{"compound": "zinc-blende Si0.5Sn0.5", "method": "LDA", "volume [Å³/atom]": 26.7}
{"compound": "InAl2PAs2", "space_group": "Cm", "method": "PBEsol", "volume [Å³/atom]": 23.6}
{"compound": "ordered Mg0.5Zn0.5S0.75Se0.25", "space_group": "P3m1", "method": "PBEsol", "volume [Å³/atom]": 21.6}
{"compound": "Hg2ZnSTe2", "space_group": "P3m1", "method": "PBE", "volume [Å³/atom]": 31.1}
{"compound": "FeOsBi2I2", "space_group": "P2/m", "method": "SevenNet-0 (machine-learned potential)", "volume [Å³/atom]": 26.6}
{"compound": "defect chalcopyrite ZnGa2S4", "space_group": "I-4", "method": "PET-OMAD-S (machine-learned potential)", "volume [Å³/atom]": 20.4}
{"compound": "Al4HfZrC5", "space_group": "R3m", "method": "LDA", "volume [Å³/atom]": 11.6}
{"compound": "spinel CoCr2O4", "space_group": "Fd-3m", "method": "PBEsol", "volume [Å³/atom]": 10.2, "expt.": "volume = 10.34 Å³/atom (diffraction)"}
{"compound": "SrSnO3", "space_group": "Imma", "system": "under biaxial strain of -1.5% in the (001) plane", "method": "MACE-MPA-0+D3(BJ) (machine-learned potential)", "volume [Å³/atom]": 13.2, "expt.": "unstrained SrSnO3 (Pnma): volume = 13.07 Å³/atom (diffraction)"}
{"compound": "Al5GaP6", "space_group": "P31m", "system": "under biaxial strain of +1.6% in the (0001) plane", "method": "PBE", "volume [Å³/atom]": 21.4}
{"compound": "AuCuAl4", "space_group": "Cccm", "system": "-2.4% uniaxial strain along [100]", "method": "PBE", "volume [Å³/atom]": 16.1}
{"compound": "Pb2AuTaO6", "space_group": "Fm-3m", "method": "PBE", "volume [Å³/atom]": 14.3}
{"compound": "GeSi2N4", "space_group": "P21/m", "system": "-1.5% biaxial strain in the (001) plane", "method": "PBEsol", "volume [Å³/atom]": 10.9}
{"compound": "ordered Sn1.5Ge1.5N4", "space_group": "Pm", "system": "under biaxial strain of +0.75% in the (100) plane", "method": "SevenNet-l3i5+D3(BJ) (machine-learned potential)", "volume [Å³/atom]": 14.7}
{"compound": "Mo6PbSe4S4", "space_group": "P-1", "system": "under biaxial strain of +0.5% in the (001) plane", "method": "PET-OMat-S (machine-learned potential)", "volume [Å³/atom]": 20.8}
{"compound": "trigonal Te", "space_group": "P3121", "method": "LDA", "volume [Å³/atom]": 31.0, "expt.": "volume = 33.77 Å³/atom (diffraction)"}
{"compound": "Ga3NO3", "space_group": "R-3m", "system": "+2% uniaxial strain along [11-20]", "method": "CHGNet 0.3.0 (machine-learned potential)", "volume [Å³/atom]": 10.7}
{"compound": "YNi2Si2", "space_group": "I4/mmm", "method": "PW91", "volume [Å³/atom]": 15.1, "expt.": "volume = 14.97 Å³/atom (diffraction)"}
{"compound": "Al6N5P", "space_group": "P3m1", "system": "under biaxial strain of -1% in the (0001) plane", "method": "r2SCAN", "volume [Å³/atom]": 11.6}
{"compound": "InGe", "space_group": "I-4m2", "method": "MACE-MPA-0 (machine-learned potential)", "volume [Å³/atom]": 23.3}
{"compound": "NbNi3", "space_group": "Pm-3m", "system": "at 7.5 GPa", "method": "RPBE", "volume [Å³/atom]": 12.3, "expt.": "NbNi3 (Pmmn) at ambient pressure: volume = 12.32 Å³/atom (diffraction)"}
{"compound": "w-BN", "method": "SevenNet-0 (machine-learned potential)", "volume [Å³/atom]": 6.0, "expt.": "BN (F-43m): volume = 5.91 Å³/atom (diffraction)"}
{"compound": "PbBi", "space_group": "Pm-3m", "method": "PBEsol", "volume [Å³/atom]": 30.2}
{"compound": "LuBi2FeO6", "space_group": "R3", "method": "PBE", "volume [Å³/atom]": 14.2}
{"compound": "Lu3NiO6", "space_group": "Cmc21", "method": "PBE+U", "volume [Å³/atom]": 12.5}
{"compound": "rock-salt CaO", "space_group": "Fm-3m", "method": "PBEsol", "volume [Å³/atom]": 13.6, "expt.": "volume = 13.95 Å³/atom (298 K, diffraction)"}
{"compound": "TiFe3Co2", "space_group": "Cmmm", "system": "under biaxial strain of -1% in the (010) plane", "method": "PBE", "remark": "doubtful", "volume [Å³/atom]": 11.8}
{"compound": "ordered GaTe0.25Se0.5S0.25", "space_group": "P3m1", "method": "PBE+D3", "volume [Å³/atom]": 25.6}
{"compound": "ordered In0.25Ga0.75P", "space_group": "R3m", "system": "under biaxial strain of +2.4% in the (11-20) plane", "method": "GFN1-xTB (tight binding)", "volume [Å³/atom]": 23.9}
{"compound": "SbO2", "space_group": "I41/amd", "method": "PBEsol", "volume [Å³/atom]": 15.4, "expt.": "SbO2 (Pna21): volume = 12.83 Å³/atom (diffraction)"}
{"compound": "rock-salt RbF", "method": "PET-MAD-S 1.6 (machine-learned potential)", "volume [Å³/atom]": 22.2, "expt.": "volume = 22.43 Å³/atom (diffraction)"}
{"compound": "Sn3SO6", "space_group": "Cmcm", "method": "LDA", "volume [Å³/atom]": 16.3}